First-principles data

When unstrained ZrO2 (monoclinic, P21/c) is measured, the highest zone-centre phonon is 753 cm⁻¹ (powder, Raman spectroscopy). With PET-MAD-S 1.6 (machine-learned potential), we obtain for rutile-type ZrO2 (P42/mnm) (+3.6% biaxial strain in the (001) plane) (remark: without LO-TO splitting) an ω_max(Γ) of 724 cm-1.

Calculations on wurtzite AlAs (P63mc) (cell parameters taken from GaAs) with PBEsol yield a lowest zone-centre optic mode frequency (negative when imaginary) of 65.83 cm-1.

With LDA, we obtain for Au4InBi (R3) (+3% uniaxial strain along [0001]) a V/N of 20.0 Å^3/atom.

Calculations on Sr3Hf3Al16 (C2/m) with AM05 yield a near-Fermi-level density of states (DOS, window half-width ≈ 0.4 eV) of 0.410 states/eV per atom.

With PBEsol, we obtain for ordered Mg0.5Hg0.5Se5 (C2/m) a calculated band gap of 0.00 eV.

Experimentally, unstrained SnO2 (P42/mnm) has a volume of 11.97 Å³/atom (diffraction). With RPBE, we obtain for rutile SnO2 (P42/mnm) (-1.5% (001) biaxial strain) a V/N of 12.6 Å^3/atom.

With PBE, we obtain for Zr2Mo2Se3Te5 (P3m1) (remark: doubtful: it includes the strain energy of another functional's geometry) an enthalpy of formation of -0.62 eV per atom.

With r²SCAN, we obtain for HfCr2 (Fd-3m) a V/N of 14.5 Å^3/atom.

With r²SCAN, we obtain for ordered TiSi0.5Ge0.5 (C2/m) (applied [001]–[010] shear of +5.4%) an avg. NN distance rNN of 2.578 Å, a minimum first-shell distance around Si of 2.578 Å and a maximum first-shell Si–neighbour separation r_max of 2.968 Å.

With SevenNet-0+D3(BJ) (machine-learned potential), we obtain for LaYAl2O6 (I-42m) (remark: without LO-TO splitting) an ω_max(Γ) of 758 cm-1.

With PET-OMat-S (machine-learned potential), we obtain for MgPtO2 (R-3m) a lowest zone-centre optic mode frequency (negative when imaginary) of 147.1 cm-1.

Calculations on PtCu5 (C2/m) with PBEsol yield a V/N of 12.1 Å^3/atom.

Calculations on GePdO2 (Imma) with r²SCAN yield a near-Fermi-level density of states (DOS, window half-width ≈ 0.4 eV) of 0.104 states/eV per atom.

Calculations on WN2 (P-6m2) (uniaxial strain ∥ [1-100]: +1%) with SevenNet-0 (machine-learned potential) yield an elastic strain energy of 0.589 meV per atom and a σ (uniaxial, tension positive) of 1.960 GPa.

With WC, we obtain for IrNi (Cmmm) a near-Fermi-level density of states (DOS, window half-width ≈ 0.2 eV) of 1.762 states/eV per atom and a mean Fermi speed of 2.979 10⁵ m/s.

Calculations on SrPbZrTiO6 (Pmm2) with PBEsol yield an enthalpy of formation of -2.87 eV per atom.

With PBE+U, we obtain for NaLi2MnF6 (P21/c) a magnetic moment per atom of 0.40 μB/atom.

Calculations on Ag3CuBr4 (R-3m) with PBE yield a mass per unit volume of 6.234 g/cm3, an avg. NN distance rNN of 2.841 Å, a unit-cell parameter a of 4.020 Å, a unit-cell parameter c of 40.35 Å and an average nearest-neighbor distance at the 6-coordinate Br site of 2.868 Å.

With PBEsol, we obtain for Be4TeO7 (F-43m) (at a pressure of 6 GPa) a low-frequency dielectric constant of 7.1.

With PET-OMAD-S (machine-learned potential), we obtain for Ti3Ta2Nb2N7 (R3m) a K0 of 285 GPa.

With PBE, we obtain for KTiOTe (Pmm2) a near-Fermi-level density of states (DOS, window half-width ≈ 0.2 eV) of 0.595 states/eV per atom, a mean Fermi speed of 1.878 10⁵ m/s, a spin polarization near the Fermi level of 81.18 % and a maximum site-projected spin moment of 0.904 μ_B.

Measurements on YNbO4 (monoclinic fergusonite, C2/c) find a band gap of 4.56 eV (powder, 300 K, diffuse reflectance). Calculations on YNbO4 (P-4m2) with vdW-DF yield a calculated direct gap Eg,dir of 2.087 eV.

Calculations on Ni3Ag3Sn2 (Pmm2) (+1% (010) biaxial strain) with PBEsol yield a maximum first-shell Ni–neighbour separation r_max of 2.978 Å and a strain perpendicular to the (010) plane of -1.186 %.

Calculations on CoCrGe2 (P21) (-1% uniaxial strain along [001]) with PET-OMat-S (machine-learned potential) yield a V/N of 13.1 Å^3/atom.